Simulation summary

- WZ gallium arsenide: LDA volume 22.2 Å³/atom [expt.: GaAs (F-43m): volume = 22.59 Å³/atom (diffraction)]
- PbSe, sheet, on the lattice of SnSe: GGA-PBE ionization potential 4.35 eV
- cubic Cs2MoNaF6 in Fm-3m, (111) plane strained biaxially by +2.4%: r²SCAN largest spin moment on one atom 1.729 μB, energy relative to the unstrained cell 4.618 meV/atom, mean in-plane stress, positive in tension 1.719 GPa
- trigonal ordered CuIn0.5Ga0.5O2 in P-3m1: GGA-PBEsol formation energy -1.25 eV/atom
- CdGeP2 in R3m: PET-MAD-S 1.6 (machine-learned potential) formation energy -0.02 eV/atom [expt.: CdGeP2 (I-42d): formation enthalpy = -97.2 kJ/mol]
- Ge3SnO8 in C2/m: r²SCAN density 6.425 g/cm³, mean distance to the nearest neighbour 1.903 Å, lattice constant a 8.956 Å, lattice constant b 5.940 Å, lattice constant c 4.514 Å, β of the conventional cell 90.81 °
- monoclinic CaCdCl4 in C2/m: PBE+D3(BJ) volume 26.0 Å³/atom
- α-Si3N4 in P31c, +3% biaxial strain in the (0001) plane, other dimensions held: r²SCAN calculated band gap 4.65 eV [expt.: unstrained Si3N4 (P31c): optical gap = 5.6 eV (powder, diffuse reflectance edge)]
- monoclinic Cu3PS2Se2 in C2, [100], [010] shear strain component = +2.25%: GGA-PBEsol lowest optical phonon at the zone centre (negative if imaginary) 59.96 cm⁻¹
- Ru2Br3I3 in Amm2, +0.8% biaxial strain in the (100) plane: PBE+D3(BJ) lattice constant a 5.962 Å, lattice constant b 11.59 Å, lattice constant c 6.737 Å, density 5.867 g/cm³, mean distance to the nearest neighbour 2.584 Å, shortest distance from Br to its first shell of neighbours 2.537 Å
- orthorhombic HfGe2SiO8 in Immm: PET-MAD-S 1.6 (machine-learned potential) shear modulus (Hill average) 131.5 GPa, Young's modulus (Hill average) 332.1 GPa
- monoclinic HfSnSi2O8 in P2, (010) plane strained biaxially by +1%: GGA-PBE energy relative to the unstrained cell 1.522 meV/atom, mean in-plane stress, positive in tension 2.380 GPa
- CoPt3Ni2Cu6 in Pmm2, -1.2% biaxial strain in the (100) plane: PET-OMat-S (machine-learned potential) volume 12.5 Å³/atom
- monoclinic Ta2NbN3 in Cm, (001) plane strained biaxially by -1%: GGA-PBEsol calculated band gap 0.00 eV
- orthorhombic TaNb2C3 in Immm: r²SCAN volume 11.2 Å³/atom
- ZrTiS4 in P-4m2: GGA-PBE formation energy -1.12 eV/atom
- tetragonal PbCdGeS4 in I-4, (001) plane strained biaxially by -1.2%: PET-OMat-S (machine-learned potential) energy relative to the unstrained cell 0.610 meV/atom, mean in-plane stress, positive in tension -0.266 GPa
- trigonal TiCrAlC in P-3m1, ordered P3m1 structure with 17% unlike-atom pairs: MACE-MPA-0 (machine-learned potential) volume 12.4 Å³/atom
- orthorhombic Mo4IrPt3 in Pmm2, (001) plane strained biaxially by -2.25%: GGA-PBE calculated band gap 0.00 eV
- AuAlSe2, freestanding sheet, strained +1.5% along both in-plane axes: PBE0@PBE (remark: doubtful) ionization potential 6.18 eV
- AlSb in F-43m, -2.4% uniaxial strain along [110]: r²SCAN static dielectric constant 11.5 [expt.: unstrained AlSb (F-43m): static permittivity = 12.04]
- Al2Se2Te in R-3m: vdW-DF formation energy -0.71 eV/atom
- Nb4C3Si MAX phase, uniaxially strained by -2% along [0001]: r²SCAN volume 12.5 Å³/atom
- cubic ErAgSn in F-43m: SevenNet-0 (machine-learned potential) (remark: without LO-TO splitting) highest zone-center phonon 138 cm-1
- hexagonal LuLaIr6B4 in P6/mmm, uniaxially strained by +3% along [0001]: PET-OMat-S (machine-learned potential) volume 13.9 Å³/atom
- trigonal ordered Ge0.75Si0.25 in P3m1, uniaxially strained by -1% along [0001]: GFN1-xTB (tight binding) energy relative to the unstrained cell 0.926 meV/atom, uniaxial stress, positive in tension -1.243 GPa
- tetragonal ordered Al0.5Ga0.5N in P4/mmm, uniaxially strained by +0.5% along [110]: PBE+D3(BJ) (remark: without LO-TO splitting) highest zone-center phonon 651 cm-1
- alpha-quartz silica in P3221, at a pressure of 1.5 GPa: rigid-ion Morse (force field) volume 12.2 Å³/atom [expt.: SiO2 (P3221) at ambient pressure: volume = 12.56 Å³/atom (298 K, diffraction)]
- rhombohedral MnFeO3 in R3c, at a pressure of 6 GPa: PET-OMat-S (machine-learned potential) volume 10.3 Å³/atom
- orthorhombic Ba4AlSn3 in Pmm2, (001) plane strained biaxially by +2.4%: RPBE density of states within about 0.2 eV of the Fermi level 0.441 states/eV per atom, energy relative to the unstrained cell 8.012 meV/atom, mean in-plane stress, positive in tension 1.264 GPa
- cubic perovskite SrNbO3: GGA-PBE (remark: doubtful: the k-mesh, or the interpolation on it, may be too coarse) density of states at the Fermi level 0.255 states/eV per atom
- tetragonal Ca2CdSnF8 in P4mm: r2SCAN+rVV10 (remark: doubtful: it includes the strain energy of another functional's geometry) formation energy -3.19 eV/atom